First-principles data

crystal  space group  case  method  remark  result  expt.
boron carbide  Cm  -  AM05  in the model cell's axes, which needn't be the real crystal's  single-crystal elastic constant C11 499 GPa; single-crystal elastic constant C12 107 GPa; single-crystal elastic constant C13 97.8 GPa; single-crystal elastic constant C33 559 GPa; single-crystal elastic constant C44 199 GPa; single-crystal elastic constant C66 185 GPa  -
gamma′-trinickel aluminide  -  -  PBE+D3  -  volume 10.9 Å³/atom  -
Ce15B8N25  R-3c  -  DFT-PBEsol  -  lattice constant a 13.954 Å; lattice parameter c 20.648 Å  a = 14.5, c = 21.155 Å (diffraction)
CdI2-type palladium ditelluride  -  -  SCAN  -  lattice constant a 4.047 Å; lattice parameter c 5.055 Å  a = 4.037, c = 5.132 Å (merenskyite)
wurtzite GaN  P63mc  -  optB86b-vdW  -  calculated smallest direct gap 1.81 eV  band gap = 3.4 eV (wurtzite, optical)
Rb(H2SeO3)(HSeO3)  P212121  on the r2SCAN structure  DD-RSH-CAM with spin-orbit coupling  -  calculated smallest direct gap 8.01 eV  optical gap = 4.84 eV (single crystal, 293 K, optical absorption edge)
zinc disulfide  Pa-3  -  BEEF-vdW  -  calculated smallest direct gap 1.82 eV  -
Cs2PdSe8  I41/acd  -  AM05  -  volume 35.0 Å³/atom  -
NaCl-type potassium iodide  -  -  optB88-vdW  -  volume 43.2 Å³/atom  volume = 44.09 Å³/atom (diffraction)
KSb  P21/c  -  r²SCANh  -  calculated E_g 1.35 eV  band gap = 0.9 eV
Cu2MnAl Heusler alloy  Fm-3m  -  DFT-r2SCAN  -  formation enthalpy -0.23 eV per atom  -
ZnIn2Te4  I-4  -  r²SCAN+D4  -  formation enthalpy -0.49 eV per atom  -
half-Heusler yttrium platinum antimonide  -  -  vdW-DF-cx  -  volume 23.4 Å³/atom  volume = 23.05 Å³/atom (diffraction)
C15 LaRh2  Fd-3m  -  BLYP  -  magnetization M 0.00 μ_B/atom  -
BaTi4O9  Pmmn  -  r²SCAN0  -  volume 12.2 Å³/atom  -
Fe2B2O5  P-1  -  optB88-vdW  -  volume 9.7 Å³/atom  -
Sn2P2Se6  P21/c  -  HSEsol  -  calculated smallest direct gap 1.82 eV  band gap = 1.73 eV (single crystal)
YAG (Y3Al5O12)  Ia-3d  -  r²SCAN+D4  -  formation enthalpy -3.63 eV per atom  formation enthalpy = -7177 kJ/mol (298 K, calorimetry)
Nd3Te4  I-43d  -  DFT-HSE06  -  volume 30.8 Å³/atom  volume = 29.95 Å³/atom (diffraction)
Mg3(BO3)2  Pnnm  -  DFT-PBEsol  -  lattice constant a 4.504 Å; b 5.389 Å; lattice parameter c 8.434 Å  a = 4.497, b = 5.398, c = 8.416 Å (diffraction, on the paper's own axes)
tiemannite (mercury selenide)  -  -  revPBE  -  volume 31.7 Å³/atom  volume = 28.15 Å³/atom (diffraction)
YVO4  I41/amd  -  PBE+U  the highest of several in any direction  ν_LO(Γ) 928 cm^-1  -
Ga4SnSe7  Pc  -  r²SCAN+D4  -  lattice constant a 7.604 Å; b 6.688 Å; lattice parameter c 13.065 Å; crystallographic angle β 106.75 deg  a = 7.577, b = 6.666, c = 13.023 Å (293 K, X-ray diffraction, on the paper's own axes)
Ba6Al4(B6O13)(B6O14)(BO3)2  P-1  structure relaxed at the r²SCAN level  an optimally tuned hybrid with spin-orbit coupling  -  calculated smallest direct gap 8.09 eV  -